DFT results

r2SCAN run on Rb₂TiBrCl₅ in I4mm, uniaxially strained by +0.75% along [110] finished: volume = 28.6 Å³/atom
PET-MAD-S 1.6 (machine-learned potential) run on sulvanite Cu₃NbS₄ finished: volume = 20.8 Å³/atom [measured: volume = 20.80 Å³/atom (294 K, diffraction)]
HSE06 run on Rb₃AlF₆ in I4/m finished: formation energy = -3.27 eV/atom
HSE06 run on HfSiO₄ in I4₁/amd, under biaxial strain of +1% in the (001) plane finished: theoretical smallest direct gap = 7.527 eV, energy relative to the unstrained cell = 2.511 meV/atom, mean in-plane stress, positive in tension = 4.040 GPa
PBEsol run on Mg₈TiSi₃S₁₆ in Pm finished: hole mass (harmonic mean over directions) = 0.915 m_e
r2SCAN run on Fe₂Co₅Ni₅ in C2/m finished: magnetic moment = 1.52 μB/atom
SevenNet-0 (machine-learned potential) run on Sr₃Ta₂O₈ in R3̄m finished: formation energy = -3.00 eV/atom
PET-OMAD-S (machine-learned potential) run on Sb₂InSn in P4/mmm, under biaxial strain of -2% in the (001) plane finished: volume = 26.8 Å³/atom
PET-MAD-S 1.6 (machine-learned potential) run on Zn3SnS4 in Pm-3m finished: bulk modulus = 81 GPa
OFR2 run on As2SeTe2 in R-3m finished: theoretical smallest direct gap = 0.566 eV
SOGGA11 run on NbV₃Ge₈ in Immm finished: density of states within about 0.4 eV of the Fermi level = 0.460 states/eV per atom
rVV10 run on HfZrVSe₆ in R3 finished: magnetic moment = 0.13 μB/atom
GW (G0W0@PBE) run on CdTiO3 in Pnma, +0.8% uniaxial strain along [001] finished: theoretical band gap = 3.60 eV [measured: unstrained CdTiO3 (Pnma): band gap = 2.8 eV (powder, diffuse reflectance)]
PBEsol run on CsMg₂Cd₂As₃ in Pmmm, fixed CsMg₂Zn₂As₃ cell finished: theoretical band gap = 0.42 eV
r2SCAN run on Cd₄MgSTe₄ in Cm finished: electron effective mass = 0.13 m_e
MS0 run on Mn₂Pd₁₂BiSb in I4/mmm, ferromagnetic configuration (remark: doubtful: it includes the strain energy of another functional's geometry) finished: formation energy = -0.36 eV/atom
PBEsol run on Y₂NiZn in P2₁/m finished: formation energy = -0.37 eV/atom
PBEsol run on NaBiS₂ in R3m finished: theoretical band gap = 1.15 eV [measured: NaBiS2 (alloy, Fm-3m): band gap = 1.4 eV (nanostructure, optical absorption)]
r2SCAN+rVV10 run on IrPtAg₃Al₅ in P4mm finished: density of states within about 0.2 eV of the Fermi level = 0.275 states/eV per atom
optB86b-vdW run on Ti₄C₂AsSe in P6̄m2 finished: density of states within about 0.2 eV of the Fermi level = 0.466 states/eV per atom
r2SCAN run on Mo₄IrRhCo₂ in P4/mmm finished: bulk modulus = 291 GPa
LDA run on USn in R3̄m, uniaxially strained by +1.6% along [0001] finished: volume = 22.4 Å³/atom
GW (G0W0@PBE) run on B₃P₂As in Pmm2 finished: theoretical band gap = 1.75 eV
PBEsol run on hexagonal TaB₂, uniaxially strained by +2.4% along [112̄0] finished: volume = 9.2 Å³/atom [measured: unstrained TaB2 (P6/mmm): volume = 8.93 Å³/atom (diffraction)]